DFT results

Q: What does MACE-MPA-0 (machine-learned potential) give for a sheet of MoWSe4?
A: The E_form is -0.64 eV atom⁻¹.

Q: What does TPSS give for Sn7Ge3Si2 (P3m1) (remark: doubtful: it includes the strain energy of another functional's geometry)?
A: The E_form is 0.10 eV atom⁻¹.

Q: What does PET-OMAD-S (machine-learned potential) give for trigonal ZrPbNSb (P3m1)?
A: The E_form is -0.55 eV atom⁻¹.

Q: What does GGA-PBEsol give for orthorhombic Pb3CoS4 (Cmmm) (remark: not the ground state)?
A: The E_form is -0.28 eV atom⁻¹.

Task: estimate the GGA-PBE result for cubic Ag3Nb (Pm-3m).
Answer: E_form 0.58 eV atom⁻¹

Task: estimate the PBE+U result for hexagonal Ni7Gd2DyC2 (P63/mmc).
Answer: E_form -0.23 eV atom⁻¹

Task: estimate the MACE-MPA-0 (machine-learned potential) result for hexagonal Ir5Y (P6/mmm).
Answer: E_form -0.26 eV atom⁻¹

Task: estimate the GGA-PBEsol result for orthorhombic Al9MoTaTi (Fmm2) (remark: doubtful: it includes the strain energy of another functional's geometry).
Answer: E_form -0.35 eV atom⁻¹

Q: What does r²SCAN give for trigonal CoPt2Mn (P3m1) (remark: not the ground state; doubtful: it includes the strain energy of another functional's geometry)?
A: The E_form is -0.15 eV atom⁻¹.

Q: What does MACE-MPA-0+D3(BJ) (machine-learned potential) give for Ta2O5 (Pbam) (remark: doubtful: it relaxed to a cell whose proportions differ from the given one's by over 8%)?
A: The E_form is -2.91 eV atom⁻¹.
As measured, Ta2O5 (phase not stated) has a formation enthalpy of -2100 kJ/mol (298 K).

Q: What does WC give for D019 trititanium aluminide?
A: The E_form is -0.30 eV atom⁻¹.
Measurements on Ti3Al (P63/mmc) find a formation enthalpy of -96 kJ/mol, or -0.25 eV/atom.

Task: estimate the r2SCAN+rVV10 result for tetragonal Ti2BiKO6 (I-42m).
Answer: E_form -2.67 eV atom⁻¹

Task: estimate the PET-OMat-S (machine-learned potential) result for Rb2LiBiCl6 (P4/mmm).
Answer: E_form -1.68 eV atom⁻¹

Q: What does rSCAN give for monoclinic GaIn4NSb4 (Cm) (remark: doubtful: it includes the strain energy of another functional's geometry)?
A: The E_form is -0.09 eV atom⁻¹.

Q: What does GGA-PBE give for rhombohedral Sn3HfTe8 (R-3m)?
A: The E_form is -0.24 eV atom⁻¹.

Q: What does GGA-PBEsol give for orthorhombic Ni3PtFe4 (Cmmm) (remark: doubtful: it includes the strain energy of another functional's geometry)?
A: The E_form is -0.07 eV atom⁻¹.